compound; symmetry; functional; remark; theoretical band-gap energy [eV]; lab value
Y2Cr2O7; Fd-3m; HSE06 hybrid DFT; -; 2.0; -
ZrOTe; P4/nmm; r²SCAN+rVV10; -; 0.8; -
CsTbMgTe₃; Cmcm; HSE06 hybrid DFT; 4f levels left out; 2.4; -
Mg5O4(OH)2; R-3m; HSE06 hybrid DFT; -; 6.3; -
Ni4Pb3Si; P21/m; r2SCAN meta-GGA; -; 0.0; -
CuGaSnS4; I-4; HSE06+D3; -; 2.3; -
ZnMnGeO₄; Pnma; r²SCANh; -; 2.3; -
Bi₂WO₆; C2/m; DD-r²SCANH with spin-orbit coupling; -; 3.4; -
SrZn₂O₃; Immm; r2SCAN meta-GGA; -; 1.9; -
Ag₂O₃; Fdd2; HSEsol; -; 1.9; -
Y8GeSi7O28; Cm; r²SCAN0; -; 7.6; -
CuRh₂Te₄; Fd-3m; r2SCAN meta-GGA; -; 0.0; -
InF₃; Cmcm; DD-RSH-CAM with spin-orbit coupling; -; 11.1; InF3 (R-3c): band gap 8.2 eV
RuSeS; P2₁3; HSE06 hybrid DFT; -; 1.4; -
K₆Zn₄O₆(O₂); P-1; HSE06 hybrid DFT; -; 3.2; -
La₂AgIn₃; P3m1; r2SCAN meta-GGA; -; 0.0; -
Ag₂TeS; Cmc2₁; HSE06 hybrid DFT; -; 0.0; -
Cu10Cd3Zn2Sn5S20; C2; HSE06 hybrid DFT; -; 1.1; -
CuMg2GaS4; I-4; HSE06 hybrid DFT; -; 3.0; -
LaMnO(AsO4); P-1; HSE06 hybrid DFT; -; 3.6; -
MgZn₄Se₅; I-4; HSE06 hybrid DFT; -; 2.7; -
HfZr2N4; Pnma; HSE06 hybrid DFT; -; 0.7; -
CuGePSe; Pca2₁; r2SCAN meta-GGA; -; 0.5; -
Co₂GeO₄; Fd-3m; HSE06 hybrid DFT; -; 3.1; band gap 3.16 eV (diffuse reflectance)
InSiTe₃; P-31m; HSE06 with spin-orbit coupling; -; 0.8; -
Zn4Se3S; R3m; DD-RSH-CAM with spin-orbit coupling; -; 3.0; -
Ba₃CaSn₂O₆; P-3m1; HSE06 hybrid DFT; -; 2.6; -
Fe6Ge5; C2/m; r2SCAN meta-GGA; -; 0.0; -
Ra2Sn; Pnma; HSE06 hybrid DFT; -; 0.2; -
Ca₄Bi₂O₉; P-3c1; G0W0 with spin-orbit coupling; -; 3.6; -
BaBi2O4; C2/m; DD-r²SCANH with spin-orbit coupling; -; 4.7; -
InSiSe₃; P-31m; HSE06 hybrid DFT; -; 1.6; -